Simulation summary

With PBE+D3(BJ), we obtain for barium tetrafluorostannate (P4/nmm) (ε_biax = -0.8% in the (001) plane) (remark: doubtful) a harmonic mean of the directional hole effective masses of 2.124 mₑ.

Experiment gives HfO2 (phase not stated) a band gap of 6.0 eV. With PBE0, we obtain for anatase hafnium oxide (I4₁/amd) a computed bandgap of 6.92 eV.

Calculations on bismuth antimonide (P2/m) with GGA-PBEsol yield a smallest separation between any bismuth atom and another atom of 2.993 angstrom.

Calculations on InAuAl2P4 (Pmm2) (-2.4% uniaxial strain along [010], other dimensions held) with GGA-PBEsol yield a ⟨dNN⟩ of 2.365 angstrom, a minimum first-shell distance around P of 2.330 angstrom and a maximum distance from P to its first-shell neighbors of 2.537 angstrom.

With LDA, we obtain for Co4AgCu3 (I4/mmm) (remark: doubtful: it includes the strain energy of another functional's geometry) a formation enthalpy of 0.32 eV per atom.

With GGA-PBE, we obtain for Sn₄NiCo (P4/nmm) a formation enthalpy of -0.12 eV per atom.

With optB88-vdW, we obtain for Zr₂Hf₃N₅ (R-3m) (ε_biax = -1.5% in the (0001) plane) a DOS near EF (about ±0.2 eV) of 0.334 states/eV per atom.

Calculations on Al₂YLaO₆ (R32) (ε_biax = -0.8% in the (0001) plane) with GGA-PBE yield an E_strained − E_unstrained of 2.113 meV atom⁻¹ and an average of the two in-plane principal stresses (tension taken as positive) of -3.641 GPa.

Calculations on Cd₂CaPSb (P3m1) with PET-MAD-S 1.6 (machine-learned potential) yield an atomic volume of 25.5 Å3/atom.

With GGA-PBE, we obtain for a sheet of As2Se3 (+1.2% uniaxial strain in its plane, at right angles to a shortest lattice vector) an E_vac − E_VBM of 5.19 eV.

With GGA-PBEsol, we obtain for silver antimony sulfide (Pmmm) (ε_biax = +1.6% in the (001) plane) a DOS near EF (about ±0.2 eV) of 0.539 states/eV per atom, a mean magnitude of the group velocity on the Fermi surface of 5.245 10⁵ m/s, an E_strained − E_unstrained of 2.136 meV atom⁻¹ and an average of the two in-plane principal stresses (tension taken as positive) of 0.909 GPa.

Calculations on Pb3Ti2SnO9 (Cm) with r2SCAN+rVV10 yield a computed smallest direct gap of 3.000 eV.

Experiment gives BaTiO3 (P4mm) a highest zone-centre phonon of 519 cm⁻¹ (polycrystal, Raman). With PBE+U, we obtain for tetragonal barium titanate (remark: doubtful; without LO-TO splitting) a highest-frequency Γ mode without LO–TO splitting of 465 cm-1.

Calculations on GaB5N5P (Amm2) with GFN1-xTB (tight binding) yield an atomic volume of 11.1 Å3/atom.

With PBE0, we obtain for Cd₂SeTe (R3m) a computed bandgap of 1.52 eV.

With GGA-PBEsol, we obtain for AlIn₂N₃ (Imm2) (-3.6% uniaxial deformation along [001], cell otherwise fixed) a ⟨dNN⟩ of 1.959 angstrom, a minimum first-shell distance around Al of 1.865 angstrom and a maximum distance from Al to its first-shell neighbors of 1.923 angstrom.